{"compound": "LiGaSiO₄", "space_group": "I2₁2₁2₁", "method": "r²SCAN", "volume [Å^3/atom]": 10.6, "experiment": "LiGaSiO4 (R3): volume 11.64 Å³/atom (diffraction)"}